Relaxed structures from a DFT study of K on As's site in As2Te3 (C2/m)

They can include metastable forms and reference structures, such as a clean host or a free molecule. Learned potentials proposed many of the starting structures, and made any amorphous part.

A periodic cell (As39KTe60), relaxed in r2SCAN+rVV10:
100
Lattice="-14.6132 0 -0.0479 -6.4507 10.0542 -9.9761 -6.4507 -10.0542 -9.9761" pbc="T T T"
Te -14.858 0.002 -19.601
As -17.357 0.02 -18.716
Te -12.697 -2.181 -17.229
Te -12.718 2.19 -17.209
Te -19.997 -0.014 -17.066
Te -16.478 -2.034 -16.59
Te -16.502 2.029 -16.594
Te -22.739 -0.006 -16.526
As -11.664 -4.027 -15.672
As -11.675 4.039 -15.661
As -18.837 -2.19 -15.424
As -18.875 2.183 -15.443
K -12.061 0.004 -14.85
As -15.177 3.994 -14.469
As -15.16 -4.036 -14.444
As -15.29 -0.024 -14.404
As -22.178 -1.997 -14.33
As -22.18 1.968 -14.328
Te -17.604 -4.069 -13.399
Te -17.609 4.042 -13.417
Te -10.176 -6.021 -13.304
Te -10.004 -2.043 -13.348
Te -17.669 -0.006 -13.326
Te -10 2.028 -13.333
Te -10.17 6.015 -13.301
Te -14.041 -6.039 -12.918
Te -14.102 -2.044 -12.909
Te -14.118 2.026 -12.917
Te -14.039 6.001 -12.927
Te -21.241 -4.143 -12.709
Te -21.199 -0.016 -12.74
Te -21.236 4.123 -12.699
As -9.346 -7.986 -11.418
As -16.574 -6.134 -11.404
As -16.687 -2.04 -11.4
As -9.268 -0.015 -11.423
As -16.688 2.013 -11.409
As -16.557 6.098 -11.412
As -9.343 7.966 -11.418
As -9.242 -4.052 -11.347
As -9.234 4.033 -11.343
Te -11.89 -8.014 -10.368
Te -11.856 -4.001 -10.351
Te -11.826 0.004 -10.41
Te -11.88 8.007 -10.366
Te -19.128 -6.114 -10.288
Te -19.188 -2.051 -10.302
Te -19.184 2.046 -10.293
Te -11.848 4.005 -10.338
Te -19.117 6.102 -10.279
Te -15.667 -8.033 -9.676
Te -15.646 -4.024 -9.695
Te -15.689 -0.005 -9.736
Te -15.631 4.012 -9.702
Te -15.644 8.003 -9.694
Te -8.388 -6.038 -9.618
Te -8.334 -2.023 -9.629
Te -8.332 2.01 -9.632
Te -8.374 6.033 -9.624
As -18.327 -7.987 -8.57
As -10.948 -5.968 -8.586
As -10.894 -1.996 -8.634
As -18.205 0.013 -8.594
As -10.89 2.007 -8.631
As -10.93 5.985 -8.588
As -18.316 8.002 -8.588
As -18.147 -4.017 -8.549
As -18.131 4.039 -8.546
Te -13.521 -1.977 -7.177
Te -13.517 1.983 -7.172
Te -13.537 -5.974 -7.07
Te -6.188 -3.949 -7.11
Te -6.181 0.003 -7.093
Te -6.18 3.958 -7.124
Te -13.518 5.975 -7.056
Te -10.01 -3.996 -6.683
Te -17.269 -2.012 -6.679
Te -9.981 -0.011 -6.653
Te -17.267 1.993 -6.675
Te -9.997 3.982 -6.674
Te -17.324 -6.049 -6.641
Te -17.313 6.036 -6.646
As -12.432 0.003 -5.667
As -12.435 -3.944 -5.624
As -5.1 -1.985 -5.593
As -5.106 2.002 -5.598
As -12.425 3.947 -5.623
As -8.651 -2.007 -4.407
As -15.93 -0.011 -4.376
As -8.661 1.968 -4.405
As -15.867 -4.037 -4.332
As -15.876 4.013 -4.343
Te -11.081 -2.007 -3.371
Te -3.768 -0.005 -3.362
Te -11.086 1.985 -3.362
Te -7.556 -0.017 -2.9
Te -14.856 -1.997 -2.849
Te -14.867 1.979 -2.845
As -10.171 -0.021 -1.369
Te -12.747 -0.013 -0.344

A periodic cell (As19KTe30), relaxed in HSE06 with forces of up to 0.28 eV/Å left:
50
Lattice="-0.8559 0 9.9521 7.3066 -10.0542 0.0239 7.3066 10.0542 0.0239" pbc="T T T"
Te 12.666 0.003 0.228
Te 5.336 -5.984 0.334
Te 5.334 5.989 0.327
Te 5.25 -1.994 0.43
Te 5.253 2.009 0.421
As 10.226 0.002 1.206
As 2.589 -2.039 1.281
As 2.6 2.048 1.279
As 10.203 -4.058 1.573
As 10.203 4.061 1.58
Te 7.252 -7.912 2.542
Te 7.245 7.919 2.54
Te 7.511 -3.878 2.837
Te 7.51 3.88 2.837
Te 7.737 0.003 3.011
Te 3.461 3.927 3.349
Te 3.452 -3.919 3.357
Te 11.081 -2.087 3.364
Te 5.096 0.014 3.356
Te 11.082 2.09 3.368
As 8.23 -6.079 4.101
As 8.22 6.084 4.101
As 8.712 -2.166 4.515
As 8.713 2.166 4.518
K 1.045 0.001 4.793
As 5.237 -5.999 5.741
As 12.362 0.006 5.729
As 5.239 6.006 5.738
As 5.502 -1.935 5.794
As 5.507 1.928 5.787
Te 3.019 -2.022 6.498
Te 3.026 2.026 6.488
Te 10.035 -4.125 6.573
Te 9.946 0.007 6.6
Te 10.035 4.131 6.58
Te 6.159 -8.048 7.152
Te 6.157 8.056 7.151
Te 6.313 -4.116 7.319
Te 6.313 4.124 7.317
Te 6.43 -0.002 7.405
As 3.634 -3.96 8.62
As 10.779 -2.149 8.552
As 3.591 -0.001 8.573
As 10.778 2.155 8.552
As 3.636 3.964 8.607
Te 1.019 0.001 9.407
Te 8.372 -6.106 9.597
Te 8.371 6.107 9.602
Te 8.336 -2.052 9.655
Te 8.335 2.059 9.656

A periodic cell (As19KTe30, charge -2), relaxed in HSE06:
50
Lattice="-0.8559 0 9.9521 7.3066 -10.0542 0.0239 7.3066 10.0542 0.0239" pbc="T T T"
Te 5.378 -5.971 0.323
Te 12.757 0.003 0.311
Te 5.379 5.98 0.322
Te 5.362 -2.006 0.371
Te 5.363 2.012 0.371
As 10.148 -4.138 1.325
As 10.145 4.142 1.327
As 10.313 0.002 1.48
As 2.787 -1.872 1.578
As 2.786 1.878 1.572
Te 7.422 -7.908 2.586
Te 7.421 7.916 2.585
Te 7.536 -3.895 2.706
Te 7.531 3.9 2.701
Te 7.668 0.001 2.773
Te 11.12 -2.032 3.331
Te 3.641 0.004 3.286
Te 11.115 2.037 3.332
Te 3.548 -3.984 3.37
Te 3.556 3.987 3.367
As 8.346 -6.014 4.097
As 8.338 6.018 4.096
As 8.681 -2.005 4.221
As 8.675 2.007 4.217
K 0.828 0.004 5.01
As 5.324 -6.014 5.781
As 5.346 -2.009 5.794
As 12.328 0.005 5.801
As 5.343 2.015 5.794
As 5.322 6.022 5.778
Te 10.162 -4.036 6.548
Te 2.885 -2.062 6.596
Te 2.884 2.068 6.597
Te 10.163 4.042 6.552
Te 9.946 0.004 6.691
Te 6.226 -8.061 7.227
Te 6.357 4.004 7.246
Te 6.226 8.068 7.224
Te 6.354 -3.998 7.251
Te 6.327 0.002 7.264
As 3.604 -3.961 8.603
As 10.841 -2.074 8.616
As 10.84 2.083 8.619
As 3.607 3.965 8.601
As 3.574 0.001 8.662
Te 8.409 -6.03 9.536
Te 8.406 6.032 9.537
Te 1.047 0 9.613
Te 8.386 -1.995 9.675
Te 8.385 1.998 9.675

A periodic cell (As19KTe30, charge +1, net moment 1 μB), relaxed in HSE06:
50
Lattice="-0.8559 0 9.9521 7.3066 -10.0542 0.0239 7.3066 10.0542 0.0239" pbc="T T T"
Te 12.655 0.006 0.216
Te 5.347 -5.998 0.333
Te 5.351 6.005 0.327
Te 5.248 -2.011 0.472
Te 5.255 2.027 0.461
As 10.239 0.003 1.243
As 2.627 -2.048 1.293
As 2.636 2.059 1.297
As 10.21 -4.039 1.589
As 10.208 4.045 1.592
Te 7.176 7.856 2.44
Te 7.201 -7.863 2.46
Te 7.496 -3.876 2.821
Te 7.491 3.874 2.824
Te 7.725 0.002 3.013
Te 5.061 0.016 3.34
Te 3.434 -3.91 3.404
Te 11.048 -2.069 3.38
Te 11.053 2.076 3.38
Te 3.446 3.925 3.399
As 8.203 -6.08 4.091
As 8.188 6.085 4.085
As 8.679 -2.173 4.521
As 8.684 2.172 4.523
K 1.038 -0.008 4.704
As 5.233 -5.995 5.744
As 12.36 0.008 5.73
As 5.235 6.004 5.744
As 5.519 -1.928 5.81
As 5.526 1.919 5.8
Te 3.033 1.994 6.544
Te 10.026 -4.128 6.583
Te 3.024 -1.987 6.555
Te 9.939 0.006 6.621
Te 10.026 4.14 6.587
Te 6.158 8.065 7.147
Te 6.16 -8.052 7.15
Te 6.321 -4.105 7.318
Te 6.322 4.112 7.313
Te 6.445 -0.004 7.427
As 10.767 -2.121 8.533
As 10.766 2.137 8.535
As 3.629 -3.949 8.627
As 3.621 -0.001 8.613
As 3.632 3.946 8.612
Te 1.046 0.005 9.44
Te 8.391 -6.106 9.607
Te 8.387 6.108 9.609
Te 8.34 -2.061 9.685
Te 8.338 2.071 9.686

A periodic cell (As19KTe30), relaxed in DD-RSH-CAM:
50
Lattice="-0.8559 0 9.9521 7.3066 -10.0542 0.0239 7.3066 10.0542 0.0239" pbc="T T T"
Te 12.694 0.003 0.232
Te 5.353 -5.992 0.344
Te 5.352 5.998 0.338
Te 5.252 -1.993 0.448
Te 5.257 2.009 0.437
As 10.248 0.001 1.24
As 2.581 -2.04 1.282
As 2.59 2.049 1.279
As 10.183 -4.068 1.558
As 10.183 4.073 1.565
Te 7.224 -7.935 2.534
Te 7.217 7.941 2.53
Te 7.501 -3.881 2.826
Te 7.5 3.882 2.828
Te 7.758 0.002 3.011
Te 3.443 -3.902 3.373
Te 11.104 -2.082 3.365
Te 5.065 0.013 3.357
Te 11.105 2.085 3.368
Te 3.453 3.909 3.363
As 8.209 -6.09 4.105
As 8.198 6.095 4.106
As 8.724 -2.177 4.528
As 8.727 2.176 4.531
K 1.063 0.002 4.791
As 5.249 -6.002 5.721
As 12.347 0.006 5.699
As 5.251 6.008 5.72
As 5.509 -1.927 5.784
As 5.514 1.92 5.777
Te 3.017 -2.023 6.503
Te 3.023 2.026 6.492
Te 10.032 -4.133 6.572
Te 9.923 0.006 6.605
Te 10.032 4.14 6.578
Te 6.158 -8.053 7.148
Te 6.156 8.062 7.145
Te 6.329 -4.118 7.323
Te 6.329 4.126 7.321
Te 6.436 -0.003 7.42
As 3.651 -3.968 8.614
As 10.79 -2.134 8.552
As 3.602 0.001 8.571
As 10.789 2.14 8.551
As 3.654 3.973 8.6
Te 1 0 9.39
Te 8.359 -6.087 9.591
Te 8.357 6.089 9.596
Te 8.325 -2.056 9.665
Te 8.325 2.063 9.666

A periodic cell (As19KTe30, charge -2), relaxed in DD-RSH-CAM:
50
Lattice="-0.8559 0 9.9521 7.3066 -10.0542 0.0239 7.3066 10.0542 0.0239" pbc="T T T"
Te 5.397 -5.974 0.337
Te 12.768 0.003 0.315
Te 5.399 5.982 0.337
Te 5.378 -2.003 0.381
Te 5.378 2.009 0.38
As 10.141 -4.133 1.336
As 10.138 4.138 1.338
As 10.293 0.001 1.479
As 2.787 -1.879 1.567
As 2.785 1.884 1.561
Te 7.404 -7.934 2.579
Te 7.402 7.943 2.577
Te 7.528 -3.9 2.706
Te 7.524 3.905 2.701
Te 7.666 0.001 2.776
Te 11.132 -2.039 3.333
Te 3.634 0.004 3.308
Te 11.127 2.044 3.334
Te 3.547 -3.983 3.384
Te 3.555 3.985 3.38
As 8.33 -6.032 4.105
As 8.321 6.037 4.103
As 8.686 -2.008 4.24
As 8.681 2.01 4.237
K 0.823 0.004 5.018
As 5.328 -6.018 5.77
As 5.359 -2.011 5.777
As 12.314 0.005 5.778
As 5.355 2.016 5.776
As 5.326 6.026 5.767
Te 10.15 -4.043 6.546
Te 10.15 4.049 6.549
Te 2.888 -2.067 6.588
Te 2.886 2.073 6.591
Te 9.927 0.004 6.687
Te 6.225 -8.066 7.231
Te 6.224 8.072 7.227
Te 6.36 -4.002 7.256
Te 6.334 0.002 7.266
Te 6.363 4.008 7.251
As 3.619 -3.967 8.598
As 10.854 -2.074 8.614
As 3.588 0.001 8.639
As 10.853 2.083 8.616
As 3.624 3.972 8.596
Te 8.404 -6.043 9.533
Te 8.4 6.046 9.534
Te 1.041 0 9.601
Te 8.373 -1.996 9.668
Te 8.371 1.999 9.668

A periodic cell (As19KTe30, charge +1, net moment 1 μB), relaxed in DD-RSH-CAM:
50
Lattice="-0.8559 0 9.9521 7.3066 -10.0542 0.0239 7.3066 10.0542 0.0239" pbc="T T T"
Te 12.69 0.003 0.229
Te 5.362 -6.002 0.342
Te 5.365 6.008 0.336
Te 5.261 -2.011 0.487
Te 5.269 2.03 0.474
As 2.611 -2.045 1.292
As 10.255 0.001 1.268
As 2.621 2.056 1.294
As 10.189 -4.057 1.574
As 10.186 4.062 1.579
Te 7.159 7.882 2.444
Te 7.177 -7.88 2.457
Te 7.493 -3.88 2.815
Te 7.49 3.881 2.818
Te 7.743 0.002 3.021
Te 3.422 -3.895 3.418
Te 11.073 -2.073 3.385
Te 5.052 0.014 3.355
Te 11.074 2.078 3.385
Te 3.436 3.907 3.411
As 8.183 -6.089 4.098
As 8.167 6.096 4.094
As 8.688 -2.181 4.536
As 8.692 2.18 4.539
K 1.058 -0.006 4.715
As 5.245 -5.994 5.725
As 12.341 0.008 5.706
As 5.246 6.002 5.724
As 5.526 -1.925 5.796
As 5.532 1.917 5.787
Te 3.03 1.991 6.538
Te 10.028 -4.136 6.576
Te 3.022 -1.986 6.551
Te 9.913 0.006 6.621
Te 10.028 4.146 6.58
Te 6.152 -8.054 7.149
Te 6.149 8.066 7.146
Te 6.333 -4.102 7.312
Te 6.334 4.109 7.307
Te 6.453 -0.003 7.438
As 10.776 -2.118 8.542
As 10.775 2.129 8.543
As 3.647 -3.955 8.615
As 3.632 0.001 8.614
As 3.651 3.958 8.6
Te 1.023 0.004 9.421
Te 8.378 -6.101 9.594
Te 8.374 6.102 9.596
Te 8.319 -2.065 9.692
Te 8.318 2.074 9.692
